DFT results

Compound & Symmetry & Case & lab value & Method & Remark & Result \\
\hline
BaMg$_{2}$AgZn(1 0 0) slab & I4mm, No. 107 & 9.1-Å-thick slab & - & r2SCAN+SOC & - & D(E) averaged from about 0.2 eV below to about 0.2 eV above E$_{F}$ 0.582 states/eV per atom \\
TeO$_{2}$(0 1 0) slab & Fdd2, No. 43 & 10.6-Å-thick slab & - & r2SCAN+D4 & - & VBM depth below vacuum 6.10 eV \\
HfZrTi$_{2}$N$_{4}$ & P4mm, No. 99 & - & - & HSE12 & - & D(E) averaged from about 0.4 eV below to about 0.4 eV above E$_{F}$ 0.298 states/eV per atom \\
ScFeGe(0 0 1) slab & I4/mmm, No. 139 & 12.5-Å-thick slab & - & r²SCAN & doubtful & D(E) averaged from about 0.2 eV below to about 0.2 eV above E$_{F}$ 0.289 states/eV per atom; spin polarization ratio near the Fermi energy -10.07 %; largest local magnetic moment (spin contribution) 0.827 μ_B \\
NbW$_{2}$Mo$_{4}$(1 0 0) slab & Fmmm, No. 69 & 4.7-Å-thick slab & - & r²SCAN & - & work function Φ 3.91 eV \\
MgLaCu(10$\bar{1}$0) slab & P$\bar{6}$2m, No. 189 & 6.6-Å-thick slab & - & r²SCAN & - & work function Φ 2.82 eV \\
InAl3As2Sb2 & R3m & (11-20) surface, 8.5 Å film & - & HSE06 & - & surface formation energy 0.58 J m-2 \\
GeSi$_{2}$ & Amm2, No. 38 & neutral vacancy on the Si sublattice (site 4 of 4), 36-atom supercell, Ge-rich conditions & - & vdW-DF-cx & doubtful: it includes the strain energy of another functional's geometry & formation energy 2.90 eV \\
MgCd$_{3}$Hg$_{2}$Te$_{6}$ & P3m1, No. 156 & neutral Te antisite on the Cd site (site 3 of 3), 36-atom simulation cell & - & HSE06 & - & computed largest energy gap near the Fermi level 0.790 eV; computed ε(lowest unoccupied) − ε(highest occupied) 0.790 eV \\
NiB & Cmcm & - & - & PBEsol+DMFT & - & largest local d moment surviving at long times in the paramagnet 0.028 μ_B; largest unscreened (instantaneous) d-shell local moment 1.055 μ_B \\
Y2Co2Ga & P4/mbm & neutral Co-on-Ga antisite, 30-atom cell & - & r²SCAN & - & D(E) averaged from about 0.4 eV below to about 0.4 eV above E$_{F}$ 0.784 states/eV per atom; spin polarization ratio near the Fermi energy -33.53 %; total spin moment m$_{s}$ of the cell 13.8 μ_B; largest local magnetic moment (spin contribution) 2.029 μ_B \\
CsRbAu2 & Amm2 & - & - & PBEsol & without LO-TO splitting & top zone-centre optical mode 108 cm^-1 \\
Ti3NbCo8 & Cm & neutral Co vacancy (site 1 of 4), 36-atom cell & - & PBEsol & - & D(E) averaged from about 0.4 eV below to about 0.4 eV above E$_{F}$ 1.382 states/eV per atom \\
MoVPt2Se8 & P2 & sheet, 2 layers & - & r2SCAN+rVV10 & - & VBM depth below vacuum 5.18 eV \\
SrCu$_{2}$Si$_{2}$(1 0 0) slab & I4/mmm, No. 139 & 8.3-Å-thick slab & - & PET-OMat-S (machine-learned potential) & - & surface formation energy 0.99 J m-2 \\
ordered Hf$_{0.5}$Ti$_{0.5}$Ga & P4/mmm, No. 123 & W substituting for Hf, sublattice concentration 1/8 & - & SCAN+rVV10 & doubtful: it includes the strain energy of another functional's geometry & substitutional energy 1.23 eV \\
Au$_{2}$AsPO$_{8}$ & C2, No. 5 & - & - & N12 & doubtful: it relaxed to a cell whose proportions differ from the given one's by over 8% & average ε$_{∞}$ 3.995; mean long-wavelength refractive index 1.999 \\
Bi$_{2}$CuO$_{4}$ & I4/mmm, No. 139 & - & - & r²SCAN & - & cell length a 3.921 Å; lattice parameter c 12.48 Å \\
YFe2Ge2 & I4/mmm & (100) surface, 3.9 Å film & bulk YFe2Ge2 (I4/mmm): band gap = 0 eV (a metal, no gap) & HSE06 & - & computed E$_{g}$ 0.00 eV \\
ReSeTe & P-1 & sheet, 1 layer & - & rVV10 & - & electron affinity χ 3.94 eV \\
Ta$_{2}$AlRh$_{5}$ & P4/mmm, No. 123 & widely separated impurity pair & - & HSE06 & doubtful: it includes the strain energy of another functional's geometry & defect–defect interaction energy (negative if attractive) 0.891 eV \\
SrNiCu2 & R3m & neutral Cu vacancy (site 2 of 2), 32-atom cell, from the pure elements & - & PET-OMat-S (machine-learned potential) & - & formation energy 0.91 eV \\
YZr$_{2}$Cu$_{9}$ & R$\bar{3}$m, No. 166 & neutral Y antisite on the Zr site, 36 atoms per supercell, pure elements as reference & - & HSE06 & doubtful: it includes the strain energy of another functional's geometry & formation energy -0.05 eV \\
CoAsP & P2$_{1}$/c, No. 14 & - & - & MACE-MPA-0 (machine-learned potential) & - & formation energy from the elements -0.44 eV per atom \\
Sr$_{4}$Cu$_{2}$O$_{4}$BrClI$_{2}$ & Amm2, No. 38 & - & - & SevenNet-0 (machine-learned potential) & - & volume 22.8 A^3/atom \\
KGdTe$_{4}$(1 0 0) slab & P4/nbm, No. 125 & 10.1-Å-thick slab & - & HSE12s & - & VBM depth below vacuum 5.09 eV \\
W2Mo13 & P-1 & neutral Mo vacancy (site 5 of 7), 30-atom cell & - & HSE03 & - & D(E) averaged from about 0.4 eV below to about 0.4 eV above E$_{F}$ 0.520 states/eV per atom \\
Pd5Zn4Al & P4/mmm & (110) surface, 4.4 Å film & - & r²SCAN & - & work function Φ 4.57 eV \\
Zr$_{3}$O$_{2}$(10$\bar{1}$1) slab & R$\bar{3}$c, No. 167 & 6.9-Å-thick slab & - & HSE06 & - & D(E) averaged from about 0.2 eV below to about 0.2 eV above E$_{F}$ 0.585 states/eV per atom \\
Ba2TaNbO6 & Fm-3m & - & - & HSE06 & - & D(E) averaged from about 0.4 eV below to about 0.4 eV above E$_{F}$ 0.231 states/eV per atom \\
MgPSe3 & - & Si substituting for P in a sheet, 12.5% Si & - & PBEsol & doubtful & total spin moment m$_{s}$ of the cell 0.946 μ_B \\
ordered AlP$_{0.4}$Sb$_{0.6}$ & R3m, No. 160 & neutral vacancy on the Sb sublattice (site 1 of 3), 70-atom simulation cell & - & r²SCAN & doubtful: the moment doesn't fit the electron count, so bands are partly filled on this k-mesh & total spin moment m$_{s}$ of the cell 0.750 μ_B; largest local magnetic moment (spin contribution) 0.069 μ_B \\